Compound & Symmetry & Theory & Volume [Å3/atom] & lab value \\
\hline
AgCu2F7Tl2 & I4/mmm & DFT (r2SCAN) & 15 & - \\
AsCdCl6Rb & P312 & r2SCAN+rVV10 & 30 & - \\
Ni3Pt3Sc2 & Pmmm & DFT (r2SCAN) & 14 & - \\
Ho4Po3S4 & C2/m & r2SCAN+rVV10 & 28 & - \\
C32H30Fe2N4O2 & P-1 & r2SCAN+rVV10 & 9 & - \\
Mg6Rh5 & Immm & DFT (r2SCAN) & 16 & - \\
CoPa4O10 & I4/m & r2SCAN+U & 13 & - \\
CFGdO3 & P-62m & DFT (r2SCAN) & 11 & - \\
Cu4S4Zr & I-42m & DFT (r2SCAN) & 18 & - \\
GaIn2LaPd4 & R-3m & DFT (r2SCAN) & 19 & - \\
Cl4I2Rb2W & I4/mmm & r2SCAN+U+rVV10 & 33 & - \\
AlZn5 & C2/m & DFT (r2SCAN) & 15 & - \\
AsCo2Te & P-6m2 & DFT (r2SCAN) & 17 & - \\
matlockite-type ClEuO & - & DFT (r2SCAN) & 18 & volume 17.54 Å³/atom (diffraction) \\
Ag3Ca2Mg & P6_3/mmc & DFT (r2SCAN) & 23 & - \\
Mg5Al(OH)13·4H2O & P1 & r2SCAN+rVV10 & 8 & - \\
Co(BC4N4)2·2H2O & C2 & r2SCAN+rVV10 & 13 & - \\
Cs2MnPu2Se6 & C2/m & r2SCAN+rVV10 & 33 & - \\
InKS4Sc2 & P-6m2 & DFT (r2SCAN) & 23 & - \\
Ce2Na3Se6Y & C2/m & r2SCAN+rVV10 & 27 & - \\
GeLi4NiO6 & C2 & r2SCAN+U & 8 & - \\
BaGe2PdZn & I-4m2 & DFT (r2SCAN) & 21 & - \\
WCo5Pt6 & Cmmm & DFT (r2SCAN) & 14 & - \\
Ga4Ti5Zn & P4/mmm & DFT (r2SCAN) & 15 & - \\